B19 MoRh [Pmma] / r²SCAN / mass per unit volume 11.40 g/cm3 / energy relative to competing phases 0 meV/atom / cohesive energy per atom 5.73 eV per atom / Fermi-level density of states 0.74 per eV per atom
Co3Ga2Sn2 [Immm] / PBEsol+DMFT at 600 K with a fixed double counting, paramagnetic / DMFT spectral gap in the paramagnetic state 0.0 eV / DMFT mass enhancement 1.56 / γ per formula unit (DMFT) 22.3 mJ/(mol K²) / largest DMFT instantaneous on-site magnetic moment (z component) 1.37 μ_B / maximum single-axis long-lived local moment of the paramagnetic phase from DMFT 0.29 μ_B
CrGeSbO6 [P42nm] / r2SCAN+U / atomic volume 10.3 Å^3/atom
ordered K0.125Na0.875AlSiO4 [P1] / HSE06 / computed minimum direct energy gap 6.31 eV
CrTbSe3 [Pnma] / HSE06 (remark: 4f levels left out) / computed band-gap energy 0.76 eV
AlZnPS [Pmm2] / r²SCAN / computed minimum direct energy gap 1.90 eV
CoMnB3(131) [Cmcm] / r²SCAN / workfunction 5.01 eV
Sr2MgC3O9(10-13) [P31c] / r²SCAN (remark: perhaps lowered by a distortion) / γ_surf 0.81 J/m²
CoNb4Si(310) [P4/mcc], no spin / PBEsol / workfunction 4.17 eV
Sc4SbTe4 [I4/m] / r²SCAN / mass per unit volume 5.35 g/cm3 / energy relative to competing phases 81 meV/atom / cohesive energy per atom 4.37 eV per atom / Fermi-level density of states 0.34 per eV per atom
As4Se4 [P21/c] / HSE06+D3 / computed minimum direct energy gap 1.90 eV / mass per unit volume 5.23 g/cm3 / energy relative to competing phases 14 meV/atom [experimental value: density = 4.811 g/cm³ (monoclinic)]
Zr3GeO8 [I-42m], (112) surface / r²SCAN / γ_surf 1.52 J/m²
SnMgAg2Se4 [I-42m] / r2SCAN+rVV10 / atomic volume 27.0 Å^3/atom
Mn2GaC MAX phase [P63/mmc] / r²SCAN / magnetic moment per atom 0.00 μB/atom
YLiS2 [R-3m] / r²SCAN / magnetic moment per atom 0.00 μB/atom
Pd7Sc4Ge6 [Im-3m] / r²SCAN / bulk modulus B0 134 GPa
GeP2S6 [R3] / a learned potential, harmonic, on a structure that the potential relaxed and DFT didn't / frequency of the softest zone-centre optic mode with a machine-learning interatomic potential (negative when imaginary) 103 cm-1 / highest Γ-point phonon frequency without LO-TO splitting (machine-learning potential) 578 cm-1 / minimum phonon frequency over cell-doubling q-points with a machine-learned interatomic potential (negative values denote imaginary frequencies) 29 cm-1 / MLIP minimum phonon frequency ω_min (negative if imaginary, otherwise 0) 0 cm-1 / highest phonon frequency from a machine-learned interatomic potential 611 cm-1 / ⟨ωph⟩ (ML potential) 280 cm-1
Au2O3(100) [Fdd2] / r²SCAN / VBM depth below vacuum 6.50 eV
Cu3Ni2La3 [P-62m] / r²SCAN / bulk modulus B0 57 GPa
InAgSiS4 [I-4] / derived from DFT (r2SCAN) / starting DFT (r2SCAN) gap for G0W0 2.25 eV
La2Co2O3Se2 [I4/mmm] / HSE06 / computed band-gap energy 2.71 eV [experimental value: optical gap = 1.4 eV (powder, absorption onset)]
Sn2Pd2Mg [P-3m1], compare: elements / PBEsol / GGA-PBEsol bandgap Eg 0.00 eV
Al2GaTi3 [P4/mmm] / r²SCAN / magnetic moment per atom 0.00 μB/atom
Li8TiO6 [P63cm] / r²SCAN / formation enthalpy -2.33 eV per atom